Simulation summary

[LDA] PbSiCO (space group P3m1): ΔH_f = -0.50 eV per atom
[WC] CoSn (space group Pm-3m): ΔH_f = 0.09 eV per atom [measured: CoSn (P6/mmm): formation enthalpy = -30.1 kJ/mol (298 K)]
[rev-vdW-DF2] CdZnSe2 (space group R3m): ΔH_f = -0.61 eV per atom
[PBE] BaTaInSi2 (space group Cmmm): ΔH_f = -0.03 eV per atom
[PBEsol+D3] Li2AgBi (space group Cmcm): ΔH_f = -0.29 eV per atom
[PET-MAD-S 1.6 (machine-learned potential)] PbSnF2Cl2 (space group P4mm): ΔH_f = -1.91 eV per atom
[MACE-MPA-0 (machine-learned potential)] MgNb2O6 (space group P-421m): ΔH_f = -2.78 eV per atom [measured: MgNb2O6 (Pbcn): formation enthalpy = -2576 kJ/mol (powder, DSC heat of reaction of MgO with Nb2O5)]
[PBEsol] BaSrZnAs2 (space group P3m1): ΔH_f = -0.80 eV per atom
[r2SCAN] Li2CdSiS4 (space group I-4): ΔH_f = -1.15 eV per atom
[PET-MAD-S 1.6 (machine-learned potential)] α-PbF2: ΔH_f = -2.59 eV per atom [measured: formation enthalpy = -664 kJ/mol, or -2.294 eV/atom (orthorhombic)]
[r2SCAN] RuPt2 (space group Immm) (remark: doubtful: it includes the strain energy of another functional's geometry): ΔH_f = 0.04 eV per atom
[revPBE] MgY2NiAu (space group Cmmm): ΔH_f = -0.57 eV per atom